{"compound": "A15 V3Ir", "method": "PET-OMat (a learned potential that was trained on PBE), at its own relaxed structure and not DFT's", "atomic volume [Å3/atom]": 14, "experiment": "volume = 13.70 Å³/atom (diffraction)"}
{"compound": "Ti5Ge3", "space_group": "#193", "method": "optB86b-vdW", "atomic volume [Å3/atom]": 16, "experiment": "volume = 16.06 Å³/atom (diffraction)"}
{"compound": "gamma-copper monobromide", "space_group": "#216", "method": "revPBE", "atomic volume [Å3/atom]": 24, "experiment": "volume = 23.09 Å³/atom (diffraction)"}
{"compound": "Ag2Nb(S2)(P2S6)", "space_group": "#62", "method": "LDA", "remark": "it relaxed far from the starting structure", "atomic volume [Å3/atom]": 20, "experiment": "volume = 20.92 Å³/atom (diffraction)"}
{"compound": "barium manganese tetrafluoride", "space_group": "#36", "method": "AM05", "atomic volume [Å3/atom]": 16, "experiment": "volume = 16.13 Å³/atom (296 K, diffraction)"}
{"compound": "MnV2O4", "space_group": "#227", "method": "PBE0", "atomic volume [Å3/atom]": 11, "experiment": "volume = 11.04 Å³/atom (diffraction)"}
{"compound": "Li3Al2", "space_group": "R-3m", "method": "RPBE", "atomic volume [Å3/atom]": 17}
{"compound": "PbCu2O2", "space_group": "#15", "method": "r2SCAN+D4", "atomic volume [Å3/atom]": 15, "experiment": "volume = 15.08 Å³/atom (diffraction)"}